First-principles data

Crystal, Symmetry, System, Functional, Remark, Result, observed
Ba15MnSn8Te24, P1, -, HSEsol, -, V/N 39.5 Å3/atom, -
Ag16In15S16SbSe16, C2, -, HSEsol, -, net spin moment 0.00 μ_B/atom, -
In3S2Sb, Immm, -, DFT-r2SCAN, -, computed Eg 0.00 eV, -
S3ScTlZn, Cmcm, -, HSE06 with spin-orbit coupling, -, "ΔEg (smallest vertical gap minus band gap, HSE06 with SOC) 0.35 eV; HSE06 band gap reduction due to spin-orbit coupling 0.15 eV", -
PrSn3, Pm-3m, -, r2SCAN+rVV10, -, V/N 26.9 Å3/atom, volume 26.37 Å³/atom (diffraction)
C4NbTi4, I4/m, -, DFT-r2SCAN, -, volumetric mass density 5.34 g/cm3; signed distance to the hull of all other phases (positive above) 41 meV per atom; cohesive energy Ec 7.06 eV atom⁻¹; D(EF) 0.42 per eV per atom, -
Cd5Se4Te, P3m1, -, r2SCAN+rVV10, -, flatness of the Wulff construction 1, -
BaB2O4, R3c, -, DFT-r2SCAN, -, formation enthalpy -2.89 eV atom⁻¹, -
Pd3SrZn2, P6/mmm, (10-10) facet, DFT-r2SCAN, -, work function 2.73 eV, -
Co4Ga3Ge, R3, -, DFT-r2SCAN, -, formation enthalpy -0.11 eV atom⁻¹, -
AuBaLaS3, Cmcm, -, G₀W₀@r2SCAN (with r2SCAN's spin-orbit coupling added), -, "computed minimum direct band gap (G0W0+SOC) 2.82 eV; computed Eg,dir − Eg (G0W0+SOC) 0.04 eV", -
O48RuSi15Zn16, P1, -, DFT-r2SCAN, -, V/N 11.1 Å3/atom, -
AuInPd4, P4/mmm, -, r2SCAN+rVV10, -, volumetric mass density 12.91 g/cm3; signed distance to the hull of all other phases (positive above) 17 meV per atom; cohesive energy Ec 4.40 eV atom⁻¹; D(EF) 0.63 per eV per atom, -
Ni3ScSi2, C2/m, -, DFT-r2SCAN, -, compression modulus 168 GPa, -
Al31C32NiV64, P-6m2, -, DFT-PBEsol, -, volumetric mass density 5.05 g/cm3; signed distance to the hull of all other phases (positive above) 7 meV per atom; D(EF) 0.60 per eV per atom, -
HfTiN2, P4/mmm, (210) surface, r2SCAN+rVV10, -, E_surf 2.37 J/m2, -
vanadium(III) oxychloride (VOCl), Pmmn, (001) facet, DFT-r2SCAN, -, ionisation energy 6.14 eV, -
NO6Ta3, Cm, -, evGW0, -, computed Eg 3.78 eV, -
Ag5La6Pt, Cmmm, (100) facet, DFT-r2SCAN, -, work function 2.98 eV, -
Al2MgN4Sn, Pmn21, -, DFT-r2SCAN, -, volumetric mass density 4.37 g/cm3; signed distance to the hull of all other phases (positive above) 24 meV per atom; cohesive energy Ec 4.96 eV atom⁻¹, -
Ga32Al15AsO72, P3, -, DFT-r2SCAN, -, formation enthalpy -2.41 eV atom⁻¹, -
CdPd4Pt4, I4/mmm, -, DFT-r2SCAN, -, net spin moment 0.00 μ_B/atom, -
FeRh2U, Fm-3m, -, DFT-r2SCAN, -, largest atomic magnetic moment 3.29 Bohr magnetons; saturation magnetisation μ_0M_s 0.26 T; magnitude of the spin polarisation of the Fermi-level density of states 69 %; energetic preference for ferromagnetism over the lowest-lying alternative ordering -219 meV per magnetic atom, -
Ac2CI2, R-3m, nonmagnetic calculation, r2SCAN+rVV10, -, computed minimum direct band gap 0.47 eV, -
K2HgO2, I4/mmm, -, G0W0 with spin-orbit coupling, -, computed Eg 4.18 eV, -
Cu3NiO6, Cmmm, (131) facet, DFT-r2SCAN, -, E_surf 1.13 J/m2, -
ZrNiAl-type AlPdY, -, -, DFT-r2SCAN, -, volumetric mass density 6.20 g/cm3; signed distance to the hull of all other phases (positive above) 15 meV per atom; cohesive energy Ec 4.84 eV atom⁻¹; D(EF) 0.67 per eV per atom, -
Na3CuO2, Ibam, -, DFT-r2SCAN, -, net spin moment 0.00 μ_B/atom, -
InIrZn, Pnma, -, DFT-r2SCAN, -, formation enthalpy -0.22 eV atom⁻¹, -
Cd2InPt, P42/mnm, -, r2SCAN+rVV10, -, elastic shear modulus 37 GPa; E 97 GPa, -
La24MnO48Ti7, Cm, -, DFT-HSE06, the magnetic order is undecided, net spin moment 0.01 μ_B/atom, -
H3S6Se2Ta4, P-6m2, -, DFT-r2SCAN, -, largest atomic magnetic moment 0.34 Bohr magnetons; saturation magnetisation μ_0M_s 0.00 T; energetic preference for ferromagnetism over the lowest-lying alternative ordering -29 meV per magnetic atom, -